Computed values

Task: estimate the r²SCAN result for the (190) facet of platinum lead antimonide (Pt$_{3}$PbSb$_{2}$) (space group Cmcm).
Answer: surface energy σ 0.71 J m-2

Q: What does HSEsol give for Ba$_{14}$RhAg$_{13}$Sb$_{13}$H (space group P$\bar{6}$)?
A: The ρ is 6.56 g cm⁻³ and the decomposition energy (negative if stable) is 64 meV per atom.

Q: What does r²SCAN give for neutral $\mathrm{v_{Co}}$ in Hf-Co-Al compound Hf$_{12}$Co$_{15}$Al$_{32}$ (space group P4/mmm) (Co-rich growth conditions)?
A: The defect formation energy is 0.55 eV.

Task: estimate the HSE result for orthorhombic antiperovskite Ba$_{3}$SiO.
Answer: calculated minimum direct energy gap 0.69 eV, calculated band gap in the presence of spin-orbit coupling 0.69 eV, ρ 4.92 g cm⁻³ and decomposition energy (negative if stable) -3 meV per atom
In the lab, it shows a band gap of 0.62 eV (orthorhombic inverse perovskite, ceramic, 300 K, diffuse reflectance).

Task: estimate the r²SCAN+U result for Y11W12O45(BO3) (space group Cm).
Answer: shear modulus 66 GPa and tensile modulus 172 GPa

Q: What does r²SCAN give for the Mn-Al compound Mn$_{5}$Al$_{8}$ (space group I$\bar{4}$3m)?
A: The V/N is 14.2 Å³/atom.

Task: estimate the HSE result for Ca3MgO4 (space group I-43m).
Answer: calculated energy gap 5.64 eV

Task: estimate the r²SCAN result for NaLaSiO$_{4}$ (space group Pnma).
Answer: magnetization M 0.00 Bohr magnetons per atom

Task: estimate the r²SCAN result for copper titanium oxide (Cu$_{2}$TiO$_{3}$) (space group Pccm).
Answer: V/N 14.7 Å³/atom

Q: What does r²SCAN+rVV10 give for YCdPSe (space group P3m1)?
A: The ρ is 5.14 g cm⁻³, the decomposition energy (negative if stable) is 25 meV per atom and the cohesive energy is 4.26 eV per atom.

Q: What does r²SCAN+rVV10 give for lithium mercury cadmium sulfide (Li$_{12}$HgCd$_{5}$S$_{12}$) (space group P$\bar{4}$2m)?
A: The formation enthalpy is -1.16 eV per atom.

Q: What does HSE06+D3 give for CuBSe2 (space group P21/c)?
A: The V/N is 17.6 Å³/atom.

Task: estimate the r²SCAN+rVV10 result for lithium barium bismuth selenide (LiBa$_{2}$BiSe) (space group P6$_{3}$/mmc).
Answer: magnetization M 0.00 Bohr magnetons per atom

Q: What does r²SCAN+U give for the (100) facet of vanadium molybdenum oxide (V$_{2}$Mo$_{3}$O$_{12}$) (space group C2/c) (on: cation)?
A: The ΔE$_{ads}$(H$_{2}$O) at a metal/metalloid cation site is -1.15 eV, the ΔE$_{ads}$(NH$_{3}$) at a metal/metalloid cation site is -1.66 eV and the E$_{ads}$(H$_{2}$O) − E$_{ads}$(NH$_{3}$) on a metal or metalloid ion is 0.51 eV.

Task: estimate the r²SCAN+rVV10 result for the (0001) facet of AlGe$_{2}$Se (space group P$\bar{3}$m1).
Answer: ionization energy 4.39 eV

Task: estimate the r²SCAN+U result for the (01$\bar{1}$) facet of lithium chromium fluoride (LiCrF$_{6}$) (space group R$\bar{3}$).
Answer: ionization energy 8.94 eV